Computed values

crystal; symmetry; case; functional; average volume per atom [A^3/atom]; expt.
AlGa3Sb2As2; R3m; -; LDA; 25.3; -
monoclinic C2H6Se6; P21/c; at a pressure of 2 GPa; r²SCAN+D3(BJ); 15.9; -
tetragonal Al8Pb; I4/mmm; -; PBEsol; 18.1; -
PtCoO2; R-3m; -; HISS; 10.1; -
HfCl2; Fmm2; -; vdW-DF2; 22.9; -
monoclinic C2H6O6; P21/c; at a pressure of 1.5 GPa; optPBE-vdW; 7.9; C2H6O6 (P21/c) at ambient pressure: volume = 8.73 Å³/atom (100 K, diffraction)
tetragonal Nb8Au; I4/mmm; -1% equibiaxial strain in (001); PBEsol; 17.3; -
cubic Rb2NaNF6; Fm-3m; -; LDA; 13.0; -
rhombohedral In6AlAs5Sb2; R3m; -; PBEsol; 29.2; -
orthorhombic Zn4SSe3; Pmn21; -; r2SCAN; 21.9; -
hexagonal Co6In2SnSb; P-6m2; -; r2SCAN; 15.9; -
tetragonal Mn4Pd3Ni; I4/mmm; -; rVV10; 14.7; -
tetragonal Au3GaTe4; I-42m; -; PET-OMat-S (machine-learned potential); 30.9; -
rhombohedral Zn2Fe3Ge; R-3m; -; PBEsol; 12.8; -
monoclinic CdN3; P21/c; at a pressure of 4 GPa; PET-OMat-S+D3(BJ) (machine-learned potential); 13.6; -
monoclinic Co4Ni3Cu; P2/m; -; SevenNet-l3i5 (machine-learned potential); 11.0; -
AlB2-type TaB2; P6/mmm; -1.5% uniaxial strain along [0001]; r2SCAN; 9.1; unstrained TaB2 (P6/mmm): volume = 8.93 Å³/atom (diffraction)
monoclinic Rh10SnGe5; Pm; -; PBEsol; 14.2; -
orthorhombic Mn2HfTeO8; Cmmm; FM; mBEEF; 11.1; -
HfVS4; C2/m; -; rev-vdW-DF2; 19.5; -
trigonal Ru3CuAl6; P3m1; -; PBEsol; 15.2; -
thiourea (CH4N2S); Pnma; at a pressure of 2 GPa; PET-OMat-S+D3(BJ) (machine-learned potential); 9.2; CH4N2S (Pnma) at ambient pressure: volume = 11.27 Å³/atom (diffraction)
orthorhombic La2CuO4 (lanthanum cuprate); Cmce; +3% strain applied along the [010] axis; PBEsol; 13.5; unstrained La2CuO4 (Cmce): volume = 13.58 Å³/atom (diffraction)
orthorhombic Lu4CO3; Cmmm; -; MACE-MPA-0 (machine-learned potential); 13.4; -